Simulation summary

[r2SCAN+rVV10] Ga₂I₃Tl [I4/mmm, #139]: theoretical minimum direct band gap with spin-orbit coupling = 1.64 eV
[r2SCAN+rVV10] AgCl₆K₃Tl₂ [C2/m, #12]: theoretical minimum direct band gap with spin-orbit coupling = 3.69 eV
[r2SCAN+rVV10] PbTeS3 [Pnma]: theoretical minimum direct band gap with spin-orbit coupling = 0.67 eV
[r2SCAN] H₆IrRb₃ [Fm3̄m, #225]: theoretical minimum direct band gap with spin-orbit coupling = 3.27 eV
[r2SCAN+rVV10] Br₆HgK₂Pb [R3, #146]: theoretical minimum direct band gap with spin-orbit coupling = 2.15 eV
[r2SCAN+rVV10] AsBaMgSbSr [Cmc2₁, #36]: theoretical minimum direct band gap with spin-orbit coupling = 1.00 eV
[r2SCAN+rVV10] Li2TlAg3Br6 [C2/m]: theoretical minimum direct band gap with spin-orbit coupling = 2.92 eV
[r2SCAN+rVV10] AcClI₂ [Cmcm, #63]: theoretical minimum direct band gap with spin-orbit coupling = 3.34 eV
[r2SCAN] C₂O₆PtRb₂ [C2/m, #12]: theoretical minimum direct band gap with spin-orbit coupling = 1.75 eV
[r2SCAN+rVV10] BaMg2BiSb [P3m1]: theoretical minimum direct band gap with spin-orbit coupling = 1.04 eV
[r2SCAN] Cd₂LuO₆Sb [R3, #146]: theoretical minimum direct band gap with spin-orbit coupling = 2.36 eV
[r2SCAN] Li2HgZnF6 [R3]: theoretical minimum direct band gap with spin-orbit coupling = 2.96 eV
[r2SCAN] BiGeF5 [P1]: theoretical minimum direct band gap with spin-orbit coupling = 3.66 eV
[r2SCAN+rVV10] ClCsK₂Te [Cmcm, #63]: theoretical minimum direct band gap with spin-orbit coupling = 2.12 eV
[r2SCAN] H₆IrY [R3̄m, #166]: theoretical minimum direct band gap with spin-orbit coupling = 2.84 eV
[r2SCAN] BiCa₂H [P4/nmm, #129]: theoretical minimum direct band gap with spin-orbit coupling = 1.19 eV
[r2SCAN] CaO₁₀Si₄Sn [P4/ncc, #130]: theoretical minimum direct band gap with spin-orbit coupling = 3.91 eV
[r2SCAN+rVV10] Rb3TaS4 [Pnma]: theoretical minimum direct band gap with spin-orbit coupling = 3.16 eV
[r2SCAN] CaSn(PO4)2 [P-3]: theoretical minimum direct band gap with spin-orbit coupling = 4.86 eV
[r2SCAN+rVV10] RbCdI₃·H₂O [Cc, #9]: theoretical minimum direct band gap with spin-orbit coupling = 2.78 eV
[r2SCAN+rVV10] SeSn [P2₁/m, #11]: theoretical minimum direct band gap with spin-orbit coupling = 0.81 eV [experimental value: SeSn (orthorhombic layered Pmcn, Pnma): smallest direct gap = 1.05 eV (300 K, polarised white-light reflection/transmission)]
[r2SCAN+rVV10] Cs2PtBr2Cl4 [I4/mmm]: theoretical minimum direct band gap with spin-orbit coupling = 1.56 eV
[r2SCAN] BaPb(BO3)2 [R-3]: theoretical minimum direct band gap with spin-orbit coupling = 3.03 eV
[r2SCAN+rVV10] InO₄Tl₅ [C2/m, #12]: theoretical minimum direct band gap with spin-orbit coupling = 0.94 eV